Calculated properties

Compound & Space group & System & Method & Result & measured \\
\hline
V₂ZnSe₄ & C2/m & biaxial ε∥ = +0.5%, (001) plane & DFT-r2SCAN & density of states within about 0.2 eV of the Fermi level 0.435 states/eV per atom; energy relative to the unstrained cell 0.390 meV/atom; mean in-plane stress, positive in tension 0.731 GPa & - \\
FeB-type MnB & Pnma & - & r2SCAN-L & net magnetic moment 1.0 μB/atom & saturation moment per atom = 0.9153 μB (polycrystal, 96.2% dense, 5 K, SQUID magnetometry) \\
TeAsBr & P2₁/m & - & rev-vdW-DF2 & volume 29 Å³/atom & - \\
PtAg6 & R-3m & at 10 GPa & DFT-r2SCAN & density of states within about 0.2 eV of the Fermi level 0.245 states/eV per atom & - \\